Computed values

Crystal, Symmetry, System, Method, Remark, Result, measured
TlPbI3, Pm-3m, -, PBEsol, -, atomic volume 47.3 Å³ per atom, TlPbI3 (Cmcm): volume 40.81 Å³/atom (diffraction)
InGaSe2, P-6m2, -, optB88-vdW, -, elastic constant C33 46.19 GPa; elastic constant C44 9.14 GPa; VRH Poisson's ratio 0.264, -
2H-NbSe2, -, "(0001) biaxial strain, ε = -1%", PBE+D3(BJ), -, atomic volume 20.3 Å³ per atom, unstrained NbSe2 (P63/mmc): volume 21.44 Å³/atom (diffraction)
ordered Ge0.125Si0.875, P-43m, "(001) biaxial strain, ε = -0.75%", Tersoff (force field), -, atomic volume 20.2 Å³ per atom, -
ErVO4, I-4m2, -, PBEsol, -, formation energy per atom -2.67 eV per atom, -
Sr2ZrHfO6, P4mm, -, PBEsol, -, ρ 6.427 g cm⁻³; mean distance to the closest neighbouring atom 2.171 Å; a 4.106 Å; c-axis lattice parameter 8.291 Å; shortest interatomic distance involving Zr 2.029 Å, -
Y2AlBN4, Pm, -, PBEsol, -, average electron effective mass 0.53 m0, -
CoCuCr4O8, F-43m, same cell size and shape as CoCuRh4O8, PBEsol, doubtful, magnetization M 0.79 μB per atom, -